Calculated properties

Compound & Space group & Case & Functional & Remark & Result & lab value \\
\hline
monoclinic CaGeP$_{2}$O$_{8}$ & No. 15 & silicon at the germanium position ($\mathrm{Si_{Ge}}$), 1 in 4 & DD-r2SCANH & - & calculated widest band gap in the vicinity of the Fermi level 8.902 eV; calculated energy gap between occupied and unoccupied states 8.902 eV & - \\
orthorhombic Ta$_{2}$O$_{5}$ & No. 65 & - & r2SCANh & - & calculated widest band gap in the vicinity of the Fermi level 3.444 eV; calculated energy gap between occupied and unoccupied states 3.444 eV & Ta2O5 (phase not stated): band gap = 4.2 eV (300 K) \\
tetragonal Ba$_{3}$SiO$_{5}$ & No. 140 & - & DFT-HSE06 & - & calculated widest band gap in the vicinity of the Fermi level 5.018 eV; calculated energy gap between occupied and unoccupied states 5.018 eV & - \\
TcCl3 & R-3m & Fe substituting for Tc, 1 in 6 & PBE0-1/3 & doubtful: the cells may be in different spin or electronic states, so their differences needn't come from the stated change & calculated widest band gap in the vicinity of the Fermi level 2.192 eV; calculated energy gap between occupied and unoccupied states 2.192 eV; maximum atom-resolved spin moment 3.894 Bohr magnetons & - \\
KIO3 & R3 & S substituting for O (site 2 of 4), 1 in 24 & DFT-HSE06 & - & calculated widest band gap in the vicinity of the Fermi level 3.748 eV; calculated energy gap between occupied and unoccupied states 3.748 eV & undoped KIO3 (P1): optical gap = 4.02 eV (single crystal, 298 K, optical absorption edge) \\
triclinic SbGaTe$_{3}$ & No. 2 & neutral vacant tellurium site ($\mathrm{Va_{Te}}$) (site 1 of 3), 30-atom cell & B3PW91 & - & calculated widest band gap in the vicinity of the Fermi level 1.196 eV; calculated energy gap between occupied and unoccupied states 1.196 eV & - \\
AlVO4 & F-43m & Se substituting for O, 1 in 16 & DFT (LDA) & - & calculated widest band gap in the vicinity of the Fermi level 2.071 eV; calculated energy gap between occupied and unoccupied states 2.071 eV & - \\
Zn4Se3Te & Pmm2 & neutral H interstitial, 32-atom cell & HSE06+D3(BJ) & - & calculated widest band gap in the vicinity of the Fermi level 2.086 eV; calculated energy gap between occupied and unoccupied states 0.000 eV & - \\
Na2LiScCl6 & R3 & neutral Sc vacancy, 40-atom cell & DFT-HSE06 & - & calculated widest band gap in the vicinity of the Fermi level 2.681 eV; calculated energy gap between occupied and unoccupied states 2.425 eV; total spin moment per cell 3 Bohr magnetons; maximum atom-resolved spin moment 0.492 Bohr magnetons & - \\
cubic HfVF$_{6}$ & No. 225 & - & r2SCAN+rVV10 & - & calculated widest band gap in the vicinity of the Fermi level 2.190 eV; calculated energy gap between occupied and unoccupied states 2.190 eV & - \\
tetragonal Ga$_{4}$NPAs$_{2}$ & No. 115 & selenium at the arsenic position ($\mathrm{Se_{As}}$), 1 in 8 & DFT-HSE06 & - & calculated widest band gap in the vicinity of the Fermi level 0.620 eV; calculated energy gap between occupied and unoccupied states 0.000 eV & - \\
rhombohedral Y$_{3}$NO$_{3}$ & No. 166 & - & DFT-r2SCAN & - & calculated widest band gap in the vicinity of the Fermi level 2.576 eV; calculated energy gap between occupied and unoccupied states 2.576 eV & - \\
GdTaO4 & P2/c & Lu substituting for Gd, 1 in 4 & DD-r2SCANH & - & calculated widest band gap in the vicinity of the Fermi level 6.435 eV; calculated energy gap between occupied and unoccupied states 6.435 eV; total spin moment per cell 21 Bohr magnetons; maximum atom-resolved spin moment 6.951 Bohr magnetons & - \\
La3CoGaS7 & P63 & neutral Cu interstitial, 24-atom cell & DFT-HSE06 & - & calculated widest band gap in the vicinity of the Fermi level 1.690 eV; calculated energy gap between occupied and unoccupied states 1.690 eV; total spin moment per cell 5 Bohr magnetons; maximum atom-resolved spin moment 2.582 Bohr magnetons & - \\
trigonal WMo$_{2}$VTe$_{8}$ & No. 156 & neutral vacant tellurium site ($\mathrm{Va_{Te}}$) (site 6 of 8), 36-atom cell & r2SCAN0 & - & calculated widest band gap in the vicinity of the Fermi level 1.275 eV; calculated energy gap between occupied and unoccupied states 1.275 eV; total spin moment per cell 5 Bohr magnetons; maximum atom-resolved spin moment 2.237 Bohr magnetons & - \\
monoclinic K$_{2}$Y$_{4}$Cu$_{4}$Se$_{9}$ & No. 12 & - & DFT-HSE06 & - & calculated widest band gap in the vicinity of the Fermi level 1.618 eV; calculated energy gap between occupied and unoccupied states 1.618 eV & - \\
orthorhombic Cs$_{2}$AuBi & No. 63 & antimony at the bismuth position ($\mathrm{Sb_{Bi}}$), 1 in 8 & B1WC & - & calculated widest band gap in the vicinity of the Fermi level 1.645 eV; calculated energy gap between occupied and unoccupied states 1.645 eV & - \\
YSeF & Pnma & neutral H interstitial, 24-atom cell & HSEsol & - & calculated widest band gap in the vicinity of the Fermi level 0.972 eV; calculated energy gap between occupied and unoccupied states 0.647 eV; total spin moment per cell 0.996 Bohr magnetons; maximum atom-resolved spin moment 0.194 Bohr magnetons & - \\
wurtzite-derived Zn$_{2}$PN$_{3}$ & - & - & r2SCAN+D3(BJ) & - & calculated widest band gap in the vicinity of the Fermi level 3.224 eV; calculated energy gap between occupied and unoccupied states 3.224 eV & optical gap = 3.7 eV (at an unstated temperature, by diffuse reflectance spectroscopy, on a powder) \\
monoclinic BaTiO$_{3}$ & No. 12 & - & DFT-HSE06 & - & calculated widest band gap in the vicinity of the Fermi level 5.408 eV; calculated energy gap between occupied and unoccupied states 5.408 eV & BaTiO3 (P4mm): band gap = 3.1 eV (powder, diffuse reflectance) \\
tetragonal YGaAl$_{6}$N$_{8}$ & No. 111 & neutral vacant nitrogen site ($\mathrm{Va_{N}}$) (next to 3 Al and 1 Ga), 32-atom cell & DFT (LDA) & doubtful: the moment doesn't fit the electron count, so bands are partly filled on this k-mesh & calculated widest band gap in the vicinity of the Fermi level 2.017 eV; calculated energy gap between occupied and unoccupied states 0.000 eV & - \\
Ruddlesden-Popper Ba$_{2}$SnO$_{4}$ & No. 139 & bismuth at the tin position ($\mathrm{Bi_{Sn}}$), 1 in 5 & DD-RSH-CAM & doubtful & calculated widest band gap in the vicinity of the Fermi level 2.175 eV & - \\
AgBC4N4 & P-43m & W substituting for Ag, 1 in 4 & DFT-PBEsol & - & calculated widest band gap in the vicinity of the Fermi level 1.432 eV; calculated energy gap between occupied and unoccupied states 0.000 eV & - \\
rhombohedral CaIn$_{2}$PbBr$_{6}$ & No. 146 & neutral vacant indium site ($\mathrm{Va_{In}}$) (site 2 of 2), 30-atom cell & r2SCANh & - & calculated widest band gap in the vicinity of the Fermi level 1.802 eV; calculated energy gap between occupied and unoccupied states 1.097 eV; total spin moment per cell 1 Bohr magnetons; maximum atom-resolved spin moment 0.396 Bohr magnetons & - \\